Simulation summary

## WNi4 in I4/m, +2% uniaxial strain along [100], other dimensions held
r2SCAN results
average nearest-neighbor distance ⟨d_NN⟩: 2.512 Å
min. Ni–1NN distance: 2.510 Å
largest Ni–ligand distance in the first coordination shell: 2.585 Å

## B11 TiAg in P4/nmm, no. 129, uniaxial [110] strain of +2.4%
SCAN results
mean atomic volume: 17.0 Å³ per atom
measured: unstrained TiAg (P4/mmm): volume 17.17 Å³/atom (diffraction)

## monoclinic CaIn4Bi2 in C2/m, no. 12
LDA results
E_form: -0.24 eV/atom

## cubic ScAgCuIn in F-43m, no. 216, (001) plane strained biaxially by +2%, remaining dimensions unchanged
PBEsol results
softest optical mode frequency at q = 0 (negative if unstable): 92.90 cm^-1

## Nb5Pd in Cmmm, -1% biaxial strain in the (010) plane
HSE06 results
softest optical mode frequency at q = 0 (negative if unstable): 107.2 cm^-1

## GaAl2B2P5 in Imm2, on the lattice of GaAl2B2As5
HSE12 results
calculated direct band gap: 1.771 eV

## TiWSi4 in F222
PBEsol results
resistivity ρ at 300 K: 23.4 micro-ohm cm

## rhombohedral calcium bromide in R-3m, no. 166
rev-vdW-DF2 results
remark: doubtful: two programs disagree under rev-vdW-DF2
κ_L,c(300 K): 0.948 W/(m·K)